Calculated properties

With HSE06, we obtain for Ga2SrO4 (Fd-3m) a calculated bandgap of 3.78 eV. In experiments on Ga2SrO4 (phase not stated), the optical gap is 4.7 eV (optical absorption).
With HLE17, we obtain for YCrF6 (R-3) a maximum atom-resolved spin moment of 2.933 Bohr magnetons.
With r2SCAN, we obtain for Zr3Li (Pmmn) a density of states N(E) averaged over approximately E_F ± 0.2 eV of 0.976 states/eV per atom.
Calculations on Rh3Y2Ge (R-3m) with r2SCAN yield a unit-cell edge length a of 5.571 angstrom, a unit cell dimension c of 11.82 angstrom, a density of 8.768 g/cm^3 and an average nearest-neighbor distance of 2.661 angstrom. Experiment gives it a = 5.552, c = 11.82 Å (X-ray diffraction).
With PBEsol, we obtain for GaAlCdSe2Te2 (C2) a wavenumber of the lowest-lying optical phonon at the Brillouin zone centre (negative if imaginary) of 51.80 cm⁻¹, an ε_∞ (isotropic average) of 8.295 and a direction-averaged n(0) of 2.880.
With r2SCAN, we obtain for Zn2Au8ScHf (P-1) (remark: without LO-TO splitting) a top zone-centre optical mode of 230 cm⁻¹.
Calculations on GaP3 (R-3m) with GFN1-xTB (tight binding) yield an average volume per atom of 17.7 Å³/atom.
With HISS, we obtain for ZnFeRuTa (F-43m) a calculated bandgap of 0.00 eV.
With rVV10, we obtain for SnZr3Se8 (R-3m) a bulk elastic modulus of 33 GPa.
Calculations on BeCdHg2Te4 (P-42m) with PET-OMAD-S+D3(BJ) (machine-learned potential) yield a C44 of 20.99 GPa, a Voigt-Reuss-Hill Poisson ratio ν_VRH of 0.363, an isotropic aggregate V_P of 3.109 km s⁻¹, a polycrystalline transverse sound velocity of 1.442 km s⁻¹ and a Debye temperature from elastic constants of 156.1 K.
With PBEsol, we obtain for InSbS4 (C2/m) (remark: doubtful) an average electron effective mass of 0.26 m_e.
With LDA, we obtain for ZnPtHfMg (F-43m) ((001)-plane biaxial strain: -1.5%) an average volume per atom of 15.9 Å³/atom.
Calculations on ordered Al0.4In0.2Ga0.4As (Cm) ((010)-plane biaxial strain: +2.4%) with HSE06 yield a longest In bond length in the first coordination shell of 2.674 angstrom and a strain perpendicular to the (010) plane of -1.225 %.
With HSE06, we obtain for Al3Zr (R-3m) a calculated bandgap of 0.00 eV. As measured, Al3Zr (tetragonal, I4/mmm) has a band gap of 0 eV (a metal, no gap).
Calculations on VLa2ZnO6 (R-3) with PBEsol yield a density of states N(E) averaged over approximately E_F ± 0.2 eV of 0.484 states/eV per atom, a spin polarisation near the Fermi level of 100 % and a maximum atom-resolved spin moment of 0.787 Bohr magnetons.
With PBEsol, we obtain for InTl2Mo3Hf6 (Cmmm) an average volume per atom of 19.6 Å³/atom.
With r2SCAN, we obtain for ordered In0.2Ga0.8P0.2As0.8 (R3m) (2 GPa) an average volume per atom of 22.7 Å³/atom.
With r2SCAN, we obtain for Ba3Br2Cl4 (Amm2) a heat of formation of -2.82 eV atom⁻¹.
Calculations on MgY2SiO6 (R-3) with LDA yield a C44 of 57.29 GPa, a Voigt-Reuss-Hill Poisson ratio ν_VRH of 0.321, an isotropic aggregate V_P of 7.320 km s⁻¹, a polycrystalline transverse sound velocity of 3.760 km s⁻¹ and a Debye temperature from elastic constants of 584.2 K.
With HSE06, we obtain for HgCu2BrCl2I (P1) an average volume per atom of 28.6 Å³/atom.
With r2SCAN, we obtain for InGaCaS4 (P4/nbm) a total (electronic + ionic) dielectric constant of 15.8.
Calculations on ordered Hg0.4Zn0.6S (R3m) with r2SCAN yield a hole conductivity effective mass (directional harmonic mean) of 0.383 m_e.
Calculations on AlTe (C2/m) with SevenNet-l3i5 (machine-learned potential) yield an average volume per atom of 24.9 Å³/atom.
Calculations on B5N4Sb (I-4) with PET-OMAD-S (machine-learned potential) yield a C44 of 269.7 GPa, a Voigt-Reuss-Hill Poisson ratio ν_VRH of 0.128, an empirically estimated Vickers hardness of 32.61 GPa, an isotropic aggregate V_P of 10.16 km s⁻¹, a polycrystalline transverse sound velocity of 6.640 km s⁻¹ and a Debye temperature from elastic constants of 1090 K.
With PET-OMat-S (machine-learned potential), we obtain for Ti2VC2 (R-3m) a bulk elastic modulus of 189 GPa.
Calculations on In2ZnLaAg (I4mm) (using the MgLaZnIn2 cell parameters) with PBEsol yield a 300 K lattice-scattering resistivity in the basal plane of 22.18 μΩ cm, a phonon contribution to the c-axis resistivity at 300 K of 37.02 μΩ cm, an electron-phonon coupling constant λ of 0.501 and a mean free path of electrons at 300 K of 6.008 nm.
Calculations on Pb5Ge3Si2 (R3m) with HSE06 yield an average volume per atom of 28.5 Å³/atom.
With rVV10, we obtain for Hg2MgCl6 (C2/m) an average volume per atom of 25.1 Å³/atom.
Calculations on BiLiK2 (Cmcm) with MACE-MPA-0 (machine-learned potential) yield a bulk elastic modulus of 12 GPa.
With PBE0, we obtain for AlN ((11-20)-plane biaxial strain: -1.5%) a calculated minimum direct band gap of 6.460 eV. In the lab, unstrained AlN (2H, P63mc) shows a band gap of 6.05 eV (direct).
With AM05, we obtain for ordered ZnS0.4Se0.2Te0.4 (R3m) a hole conductivity effective mass (directional harmonic mean) of 0.257 m_e.
Calculations on Ge3Si2 (R-3m) (+4.5% biaxial strain in the (0001) plane, other dimensions held) with GFN1-xTB (tight binding) yield a wavenumber of the lowest-lying optical phonon at the Brillouin zone centre (negative if imaginary) of 45.85 cm⁻¹.